[DFT (PBE)] tetragonal potassium scandium titanium oxide (KScTi2O6) (space group No. 123): lattice constant a = 3.876 Å, lattice constant c = 7.675 Å, density = 3.971 g/cm³, mean distance to the nearest neighbour = 2.072 Å
[DFT (PBE)] SrCaHf2O6 (space group P4/mmm): lattice constant a = 5.843 Å, lattice constant c = 4.131 Å, density = 6.835 g/cm³, mean distance to the nearest neighbour = 2.236 Å
[DFT (PBE)] SiO2 (space group P6422), +1.2% uniaxial strain along [1-100]: lattice constant a = 5.151 Å, lattice constant c = 5.553 Å, density = 2.361 g/cm³, mean distance to the nearest neighbour = 1.624 Å, shortest distance from O to its first shell of neighbours = 1.623 Å, longest distance from O to its first shell of neighbours = 1.625 Å; vs measured: unstrained SiO2 (high quartz (hexagonal, called α in source), P6222): density = 2.533 g/cm³ (high-temperature form); unstrained SiO2 (β-quartz, P6222): a = 5.01, c = 5.446 Å
[DFT (PBEsol)] monoclinic lithium nickel aluminum oxide (Li2NiAlO4) (space group No. 12), (001)-plane biaxial strain: +0.75%: lattice constant a = 9.691 Å, lattice constant b = 2.864 Å, lattice constant c = 4.836 Å, density = 4.119 g/cm³, mean distance to the nearest neighbour = 1.930 Å, shortest distance from Ni to its first shell of neighbours = 1.913 Å
[r2SCAN meta-GGA] Ta2NbCo9 (space group P-3m1), +3% uniaxial strain along [11-20]: lattice constant a = 5.097 Å, lattice constant c = 6.204 Å, density = 11.50 g/cm³, mean distance to the nearest neighbour = 2.541 Å, shortest distance from Nb to its first shell of neighbours = 2.541 Å, longest distance from Nb to its first shell of neighbours = 2.623 Å
[DFT (PBE)] triclinic SrFe2P4O14 (space group No. 2), spin-paired calculation: lattice constant a = 4.755 Å, lattice constant b = 7.020 Å, lattice constant c = 7.700 Å, density = 3.678 g/cm³, mean distance to the nearest neighbour = 1.619 Å; vs measured: SrFe2P4O14 (P-1): a = 4.795, b = 7.108, c = 7.83 Å (diffraction, on the paper's own axes)
[DFT (PBEsol)] monoclinic indium gallium aluminum nitride (In2GaAlN4) (space group No. 6), uniaxially strained by -1% along [001]: lattice constant a = 5.484 Å, lattice constant b = 3.343 Å, lattice constant c = 5.710 Å, density = 6.065 g/cm³, mean distance to the nearest neighbour = 1.962 Å, shortest distance from Ga to its first shell of neighbours = 1.920 Å
[DFT (PBEsol)] ZrTiO4 (space group I-4m2), -0.5% uniaxial strain along [110]: lattice constant a = 3.882 Å, lattice constant c = 10.16 Å, density = 4.403 g/cm³, mean distance to the nearest neighbour = 1.979 Å, shortest distance from O to its first shell of neighbours = 1.967 Å, longest distance from O to its first shell of neighbours = 2.172 Å; vs measured: unstrained ZrTiO4 (orthorhombic, Pbcn): density = 5.15 g/cm³ (theoretical density from unit cell)
[DFT (PBE)] orthorhombic nickel platinum silicide (Ni4Pt2Si3) (space group No. 38), uniaxially strained by +1% along [010]: lattice constant a = 3.285 Å, lattice constant b = 11.17 Å, lattice constant c = 6.265 Å, density = 10.24 g/cm³, mean distance to the nearest neighbour = 2.341 Å, shortest distance from Pt to its first shell of neighbours = 2.353 Å
[DFT (PBEsol)] trigonal gallium aluminum antimonide (GaAlSb2) (space group No. 156): lattice constant a = 4.340 Å, lattice constant c = 21.23 Å, density = 4.896 g/cm³, mean distance to the nearest neighbour = 2.652 Å
[DFT (PBE)] tetragonal Mn-Fe-Pt compound MnFePt6 (space group No. 123): lattice constant a = 3.916 Å, lattice constant c = 7.847 Å, density = 17.68 g/cm³, mean distance to the nearest neighbour = 2.759 Å, shortest distance from Pt to its first shell of neighbours = 2.755 Å, longest distance from Pt to its first shell of neighbours = 2.788 Å
[DFT (PBEsol)] CoPtCu (space group P3m1), -0.8% biaxial strain in the (0001) plane: lattice constant a = 2.618 Å, lattice constant c = 6.331 Å, density = 14.03 g/cm³, mean distance to the nearest neighbour = 2.533 Å, shortest distance from Pt to its first shell of neighbours = 2.614 Å, longest distance from Pt to its first shell of neighbours = 2.682 Å
[DFT (PBEsol)] omeiite (OsAs2) (space group No. 58), (010)-plane biaxial strain: +0.5%: lattice constant a = 5.455 Å, lattice constant b = 6.182 Å, lattice constant c = 3.025 Å, density = 11.07 g/cm³, mean distance to the nearest neighbour = 2.443 Å, shortest distance from Os to its first shell of neighbours = 2.443 Å; vs measured: OsAs2 (Pnnm): a = 5.406, b = 6.175, c = 2.994 Å (298 K, diffraction, on the paper's own axes); unstrained OsAs2 (loellingite, Pnnm): density = 11.191 g/cm³
[PBE+D3(BJ)] orthorhombic lanthanum yttrium telluride (LaYTe6) (space group No. 38), (001)-plane biaxial strain: +1%: lattice constant a = 4.373 Å, lattice constant b = 4.371 Å, lattice constant c = 25.51 Å, density = 6.766 g/cm³, mean distance to the nearest neighbour = 3.147 Å, shortest distance from Te to its first shell of neighbours = 3.091 Å
[rev-vdW-DF2] monoclinic SnGe3Te4 (space group No. 6): lattice constant a = 4.574 Å, lattice constant b = 4.267 Å, lattice constant c = 11.91 Å, density = 6.054 g/cm³, mean distance to the nearest neighbour = 2.814 Å, β of the conventional cell = 91.07 °
[DFT (PBEsol)] orthorhombic V6O7F5 (space group No. 38), Amm2 ordering, 62% unlike pairs: lattice constant a = 8.721 Å, lattice constant b = 6.329 Å, lattice constant c = 6.835 Å, density = 4.512 g/cm³, mean distance to the nearest neighbour = 1.922 Å
[DFT (PBEsol)] monoclinic titanium palladium silicide (TiPdSi2) (space group No. 11), pressurized to 3 GPa: lattice constant a = 4.847 Å, lattice constant b = 3.508 Å, lattice constant c = 6.786 Å, density = 6.067 g/cm³, mean distance to the nearest neighbour = 2.407 Å, shortest distance from Ti to its first shell of neighbours = 2.538 Å
[DFT (PBE)] tetragonal lithium gold bromide (Li3AuBr4) (space group No. 139): lattice constant a = 5.471 Å, lattice constant c = 12.10 Å, density = 4.926 g/cm³, mean distance to the nearest neighbour = 2.740 Å
[DFT (PBEsol)] MnP-type nickel monogermanide: lattice constant a = 5.326 Å, lattice constant b = 3.429 Å, lattice constant c = 5.746 Å, density = 8.312 g/cm³, mean distance to the nearest neighbour = 2.324 Å, shortest distance from Ni to its first shell of neighbours = 2.324 Å; vs measured: a = 5.4, b = 3.45, c = 5.85 Å (powder, X-ray diffraction, on the paper's own axes)
[DFT (PBE)] Pt2Si3 (space group P63/mmc), +1.6% biaxial strain in the (0001) plane: lattice constant a = 4.003 Å, lattice constant c = 11.99 Å, density = 9.468 g/cm³, mean distance to the nearest neighbour = 2.487 Å, shortest distance from Pt to its first shell of neighbours = 2.438 Å, longest distance from Pt to its first shell of neighbours = 2.728 Å; vs measured: Pt2Si3 (P63/mmc): a = 3.841, c = 11.924 Å (film, X-ray diffraction)
[DFT-LDA] MoC (space group P3m1), -1.5% biaxial strain in the (0001) plane: lattice constant a = 3.453 Å, lattice constant c = 21.86 Å, density = 7.945 g/cm³, mean distance to the nearest neighbour = 1.998 Å, shortest distance from C to its first shell of neighbours = 1.993 Å, longest distance from C to its first shell of neighbours = 2.215 Å; vs measured: unstrained MoC (phase not stated): density = 8.88 g/cm³ (X-ray)
[DFT (PBEsol)] InGaO3 (space group Cm), -1.5% uniaxial strain along [010]: lattice constant a = 12.62 Å, lattice constant b = 3.182 Å, lattice constant c = 6.026 Å, density = 6.462 g/cm³, mean distance to the nearest neighbour = 1.945 Å, shortest distance from O to its first shell of neighbours = 1.853 Å
[DFT (PBEsol)] monoclinic C2Si3 (space group No. 8): lattice constant a = 17.10 Å, lattice constant b = 3.142 Å, lattice constant c = 4.604 Å, density = 3.017 g/cm³, mean distance to the nearest neighbour = 1.835 Å, β of the conventional cell = 105.5 °
[PBE+U] cubic gadolinium nickel carbide (Gd2Ni21C6) (space group No. 225): lattice constant a = 10.59 Å